Computed values

When a sheet of Mo2SSe3 is calculated with HSE06, the computed bandgap is 2.01 eV.
When HfSeTe in P3m1 (ε_[1-100] = +3%, uniaxial) is calculated with PBE+D3(BJ), the computed bandgap is 0.00 eV.
We ran r2SCAN+D3(BJ) on SnAg in P63/mmc (remark: doubtful: it includes the strain energy of another functional's geometry) and found that its relative energy E_rel (reference: P3m1 structure) is -86.21 meV atom⁻¹.
When half-Heusler LiMgP in F-43m is calculated with PBEsol, the computed minimum direct band gap is 2.435 eV.
When CoCsTe2O8 in C2/m is calculated with r2SCAN, the net magnetization is 0.00 μB per atom.
We ran GFN1-xTB (tight binding) on CuPt-ordered Ga2PAs (ε_[0001] = +0.8%, uniaxial) and found that its volume per atom is 23.3 A^3/atom.
We ran WC on an atomically thin sheet of TiSiTe and found that its DOS near EF (about ±0.2 eV) is 0.405 states/eV per atom.
When IrLuKO4 in I4mm is calculated with r2SCAN, the DOS near EF (about ±0.2 eV) is 0.598 states/eV per atom.
When NbTaC2 in R-3m (ε_[0001] = +2.25%, uniaxial) is calculated with PBEsol, the lattice parameter along the a axis is 3.124 Å, the lattice parameter c is 15.76 Å, the mass per unit volume is 11.14 g/cc, the average nearest-neighbour interatomic distance is 2.225 Å, the min. Nb–1NN distance is 2.242 Å and the longest Nb bond length in the first coordination shell is 2.242 Å.
When Al4Cu2NiIr in Pmmm is calculated with PBEsol, the DOS near EF (about ±0.2 eV) is 0.336 states/eV per atom.
When CrI2 in P21 is calculated with r2SCAN+D3(BJ), the largest single-site spin moment (m_max) is 3.811 μB. Measurements on CrI2 (Cmc21) find an ordered moment of 2.95 μB (for Cr, 8 K, time-of-flight neutron powder diffraction).
We ran r2SCAN on tetragonal strontium tungsten oxide (pressure: 10 GPa) and found that its computed minimum direct band gap is 4.844 eV.
We ran PBEsol on an atomically thin sheet of TiHf2S3Se3 (fixed Hf2ZrS3Se3 cell) and found that its VBM depth below vacuum is 5.88 eV.
We ran PBEsol on Al2PAs in R3m (ε_[0001] = +3%, uniaxial) and found that its static k value is 11.2.
When WMoO5 in I4mm is calculated with PBEsol (remark: doubtful: it includes the strain energy of another functional's geometry), the E_form is -1.90 eV/atom.
When PbZnCu2S4 in I-4 is calculated with PBE (remark: without LO-TO splitting), the top zone-centre optical mode is 285 1/cm.